According to DFT (r2SCAN), Na₂Te [No. 194] has an elastic constant C33 of 26.56 GPa and an elastic constant C44 of 12.59 GPa.
According to MACE-MPA-0 (machine-learned potential), wurtzite BeO [P63mc] has a bulk modulus of 187 GPa. Experimentally, it has a bulk modulus of 224 GPa (room temperature or extrapolated to static limit).
According to optB88-vdW, Mn₂SeTe [No. 187] has a largest spin moment on one atom of 3.933 μB.
At the PET-OMAD-S (machine-learned potential) level, BaPbSeTe [No. 160] ([0001] axis strained uniaxially by +1%) shows a volume of 35 Å³/atom.
According to PET-OMat-S (machine-learned potential), Sr2MnRePb4 [I-4m2] (remark: doubtful: it relaxed to a cell whose proportions differ from the given one's by over 8%) has a lowest optical phonon at the zone centre (negative if imaginary) of -55.48 cm⁻¹.
At the DFT-PBE level, Al₂In₆N₇P [No. 8] shows an energy of formation of -0.1 eV/atom.
At the SevenNet-0 (machine-learned potential) level, ClCu₃S₃Te [No. 160] ((112̄0)-plane biaxial strain: -0.5%) shows a volume of 20 Å³/atom. Measurements on unstrained ClCu3S3Te (R3m) find a volume of 20.25 Å³/atom (diffraction).
At the DFT (r2SCAN) level, GeO₄Si [No. 14] ((001)-plane biaxial strain: +0.75%) shows a volume of 9 Å³/atom.
According to DFT (r2SCAN), Ca₂CoMoO₆ [No. 87] has a net moment of 0.0 μB/atom.
According to DFT (r2SCAN), GeSi₂ [No. 44] ((001)-plane biaxial strain: -0.8%) (remark: without LO-TO splitting) has a top optical phonon of 492 cm-1.
According to HSE06@PBE, Al2PAs [P3m1] (+3% biaxial strain in the (0001) plane, other dimensions held) has a calculated band gap of 2.2 eV.
According to MACE-MPA-0 (machine-learned potential), O₂Ti (anatase) ((001)-plane biaxial strain: +2.4%) has a volume of 12 Å³/atom. Measurements on unstrained O2Ti (I41/amd) find a volume of 12.01 Å³/atom (diffraction).
According to DFT-PBEsol, LiLa4AuO8 [Cmmm] has a mean electron mass of 1.25 m_e.
At the DFT-PBEsol level, Cs₂F₆FeNa [No. 225] ((001)-plane biaxial strain: -4.5%) shows a largest spin moment on one atom of 4.114 μB, an energy relative to the unstrained cell of 17.46 meV/atom and a mean in-plane stress, positive in tension of -3.914 GPa.
According to DFT-PBEsol, As₂SnZn [No. 160] has a bulk modulus of 59 GPa.
According to PET-OMAD-S (machine-learned potential), CuPt-ordered AsIn₂P ([0001] axis strained uniaxially by +1%) has a volume of 27 Å³/atom.